Computed values

Crystal	Functional	Volume [Å³/atom]	experiment
MnP-type platinum monogermanide	PBEsol	16.2	volume 16.08 Å³/atom (diffraction)